{"compound": "ordered Sb₂Se₀.₂₅S₂.₇₅", "space_group": "Pm, No. 6", "method": "MACE-MPA-0+D3(BJ) (machine-learned potential)", "formation energy from the elements [eV atom⁻¹]": -0.38}
{"compound": "orthorhombic TiPd martensite", "method": "PBE", "formation energy from the elements [eV atom⁻¹]": -0.54}
{"compound": "CuGaPCl", "space_group": "R3m, No. 160", "method": "SevenNet-l3i5+D3(BJ) (machine-learned potential)", "formation energy from the elements [eV atom⁻¹]": -0.39}
{"compound": "zinc-blende gallium antimonide", "method": "PBEsol", "formation energy from the elements [eV atom⁻¹]": -0.12, "expt.": "formation enthalpy = -44 kJ/mol (zincblende, 298 K)"}
{"compound": "ordered Hf₂.₅Ti₀.₅MoN₂", "space_group": "C2, No. 5", "method": "PET-OMAD-S (machine-learned potential)", "formation energy from the elements [eV atom⁻¹]": -1.15}
{"compound": "ScCoSn", "space_group": "Fmmm, No. 69", "method": "revPBE", "remark": "doubtful: it includes the strain energy of another functional's geometry", "formation energy from the elements [eV atom⁻¹]": -0.20}
{"compound": "3R-tantalum disulfide", "system": "two-dimensional crystal, 1 layer thick", "method": "LDA", "remark": "doubtful: it includes the strain energy of another functional's geometry", "formation energy from the elements [eV atom⁻¹]": -1.16}
{"compound": "K2SnO3", "space_group": "Pnma", "method": "PBEsol", "formation energy from the elements [eV atom⁻¹]": -1.69}
{"compound": "rhombohedral boron nitride", "method": "LDA", "formation energy from the elements [eV atom⁻¹]": -1.53, "expt.": "formation enthalpy = -247.6 kJ/mol (r-BN (rhombohedral), 298 K, derived from measured w-BN to r-BN transformation enthalpy, transformation enthalpy calorimetry)"}
{"compound": "ordered BaTi₀.₅Zr₀.₅O₃", "space_group": "P4/mmm, No. 123", "method": "MACE-MPA-0 (machine-learned potential)", "formation energy from the elements [eV atom⁻¹]": -3.29}
{"compound": "Ta3Ti5Si8", "space_group": "Pmm2", "method": "PET-OMat-S (machine-learned potential)", "formation energy from the elements [eV atom⁻¹]": -0.42}
{"compound": "WMo3Te8", "space_group": "Pm", "method": "LDA", "remark": "doubtful: it includes the strain energy of another functional's geometry", "formation energy from the elements [eV atom⁻¹]": -0.19}
{"compound": "ditantalum silicide", "space_group": "I4/mcm, No. 140", "method": "PBEsol", "formation energy from the elements [eV atom⁻¹]": -0.60, "expt.": "formation enthalpy = -30 kcal/mol (298 K)"}
{"compound": "Pt₃PdGeSi₃", "space_group": "Pm, No. 6", "method": "PBE", "formation energy from the elements [eV atom⁻¹]": -0.60}
{"compound": "ordered Sc₀.₂₅Ga₀.₇₅N", "space_group": "Pm3̄m, No. 221", "method": "PET-OMAD-S (machine-learned potential)", "formation energy from the elements [eV atom⁻¹]": -0.59}
{"compound": "ordered TiGe₀.₅Si₁.₅", "space_group": "P2/c, No. 13", "method": "SevenNet-l3i5 (machine-learned potential)", "formation energy from the elements [eV atom⁻¹]": -0.54}
{"compound": "Hf6ZrTiC2N6", "space_group": "Pm", "method": "r²SCAN", "remark": "doubtful: it includes the strain energy of another functional's geometry", "formation energy from the elements [eV atom⁻¹]": -1.73}
{"compound": "HfSnSe₂Te₂", "space_group": "Pm, No. 6", "method": "rev-vdW-DF2", "formation energy from the elements [eV atom⁻¹]": -0.61}
{"compound": "HfZrSe2Te2", "space_group": "P3m1", "method": "LDA", "remark": "doubtful: it includes the strain energy of another functional's geometry", "formation energy from the elements [eV atom⁻¹]": -1.07}
{"compound": "BaPb₃", "space_group": "R3̄m, No. 166", "method": "PET-MAD-S 1.6 (machine-learned potential)", "formation energy from the elements [eV atom⁻¹]": -0.51, "expt.": "formation enthalpy = -42 kcal/mol (298 K)"}
{"compound": "ordered Hg₀.₅Zn₀.₅S", "space_group": "R3m, No. 160", "method": "optB86b-vdW", "remark": "doubtful: it includes the strain energy of another functional's geometry", "formation energy from the elements [eV atom⁻¹]": -0.51}
{"compound": "Al2PAs", "space_group": "R3m", "method": "LDA", "remark": "doubtful: it includes the strain energy of another functional's geometry", "formation energy from the elements [eV atom⁻¹]": -0.52}
{"compound": "MoTe2", "space_group": "P21/m", "method": "r2SCAN+D3(BJ)", "formation energy from the elements [eV atom⁻¹]": -0.29, "expt.": "formation enthalpy = -84 kJ/mol (powder, 298.15 K, quoted from O'Hare and Hope)"}
{"compound": "BaPbO3", "space_group": "Imma", "method": "AM05", "formation energy from the elements [eV atom⁻¹]": -1.69}
{"compound": "ordered Al₀.₂₅In₀.₂₅Ga₀.₅As", "space_group": "Pm, No. 6", "method": "PET-MAD-S 1.6 (machine-learned potential)", "formation energy from the elements [eV atom⁻¹]": -0.44}
{"compound": "α-lithium gallate", "space_group": "R3̄m, No. 166", "method": "PBE", "remark": "doubtful: it includes the strain energy of another functional's geometry", "formation energy from the elements [eV atom⁻¹]": -1.94}
{"compound": "Ir4Pd4Ge3Si5", "space_group": "Pm", "method": "r²SCAN", "formation energy from the elements [eV atom⁻¹]": -0.57}
{"compound": "ordered In₀.₅Ga₀.₅P₀.₅Sb₀.₂₅As₀.₂₅", "space_group": "Pm, No. 6", "method": "PET-MAD-S 1.6+D3(BJ) (machine-learned potential)", "formation energy from the elements [eV atom⁻¹]": -0.33}
{"compound": "Cs2PbCdBr3Cl3", "space_group": "Pmmm", "method": "SevenNet-0 (machine-learned potential)", "formation energy from the elements [eV atom⁻¹]": -1.48}
{"compound": "Zr₄Co₂FeNiIn₂", "space_group": "Amm2, No. 38", "method": "PBEsol", "formation energy from the elements [eV atom⁻¹]": -0.39}
{"compound": "ordered Sn₀.₇₅Si₀.₂₅C", "space_group": "P4̄3m, No. 215", "method": "MACE-MPA-0+D3(BJ) (machine-learned potential)", "formation energy from the elements [eV atom⁻¹]": 0.46}
{"compound": "3R-MoSSe", "space_group": "R3m", "system": "sheet, 1 layer", "method": "PW91", "remark": "doubtful: it includes the strain energy of another functional's geometry", "formation energy from the elements [eV atom⁻¹]": -0.78}